Ni3F8 in P2
functional: r²SCAN+U
largest atomic moment: 1.71 μB
magnetisation: 0.00 T
lead of parallel spins over the best other order: -3 meV per magnetic atom

LuFe4Si2 in Cmmm
functional: DFT-r2SCAN
formation energy: -0.29 eV/atom

AgMnF4 in P21/c
functional: r²SCAN+rVV10
volume: 12.9 Å³/atom

FeAu3F6 in P-31m
functional: r²SCAN+U
formation energy: -1.38 eV/atom

BaCaSn in P6_3/mmc
functional: DFT-r2SCAN
density: 4.40 g/cm³
energy above competing phases: 94 meV/atom
cohesive energy: 3.19 eV/atom
states at Fermi level: 0.08 per eV per atom

Lu3O4F in R-3m
functional: DFT-PBE
density: 9.26 g/cm³
energy above competing phases: 140 meV/atom
cohesive energy: 6.75 eV/atom

CsCl-type AgCd
functional: DFT-r2SCAN
volume: 18.7 Å³/atom
experiment: volume = 18.46 Å³/atom (diffraction)

Li2SiN2 in I-42d, start: r²SCAN
functional: GW (G0W0@r²SCAN)
calculated band gap: 6.67 eV

BiB2AsO6 in P2_1
functional: DFT-r2SCAN
electronic permittivity by r2SCAN: 2.21

K2Pd3Se4 in Fmmm
functional: a Pourbaix diagram (r²SCAN, with tabulated energies of ions and oxides)
largest share of its atoms other than O and H that dissolve or leave as gas at pH 7 from −0.7 to 0.7 V: 67 %
volume of the solids with oxygen that it turns into where it is least stable at pH 7 from −0.7 to 0.7 V, over its own: 0.0
largest driving force to decompose in water at pH 7 from −0.7 to 0.7 V: 0.51 eV per atom

Y2NBr3 in C2/m
functional: r²SCAN+D3
formation energy: -2.13 eV/atom

Ni2CoF6 in P312
functional: DFT-PBE
density: 4.69 g/cm³
energy above competing phases: 32 meV/atom
cohesive energy: 4.07 eV/atom

La3Sb in Pm-3m
functional: DFT-r2SCAN
shear modulus: 25 GPa
Young's modulus: 64 GPa

TiOF2 in P6mm
functional: r²SCAN+U
formation energy: -3.44 eV/atom

D019 WIr3
functional: DFT-PBE
shear modulus: 197.3 GPa
Young's modulus: 499 GPa

Cu4NbS4Cl in P2_1
functional: DFT-HSE06
calculated band gap: 2.43 eV

BaHgPb in P6_3/mmc
functional: r²SCAN+rVV10
bulk modulus: 34 GPa

La2Pt9B6 in R-3m
functional: DFT-PBE
volume: 15.2 Å³/atom

MnTcI6 in P-31m, double counting: following, kelvin: 600
functional: PBEsol+DMFT at 600 K, paramagnetic
paramagnet's gap by DMFT: 1.2 eV
paramagnet's largest lasting local moment along one axis by DMFT: 4.8 μB
largest instantaneous local moment along one axis by DMFT: 4.79 μB

CuCrO4 in Cmcm
functional: DFT-r2SCAN
formation energy: -1.44 eV/atom

Ti2S3 in R-3c
functional: DFT-r2SCAN
density: 3.57 g/cm³
energy above competing phases: 64 meV/atom
cohesive energy: 5.22 eV/atom
states at Fermi level: 0.61 per eV per atom
experiment: Ti2S3 (phase not stated): density = 3.58 g/cm³

CoFeO2(OH)2 in P2_1/c
functional: r²SCAN+rVV10
formation energy: -1.36 eV/atom

CsFeO2 in Fd-3m
functional: r²SCAN+rVV10
formation energy: -1.81 eV/atom

MnSeO3 in P-31m
functional: r²SCAN+U
formation energy: -1.41 eV/atom
experiment: MnSeO3 (amorphous): formation enthalpy = -165.9 kcal/mol, or -1.439 eV/atom (298 K, solution calorimetry)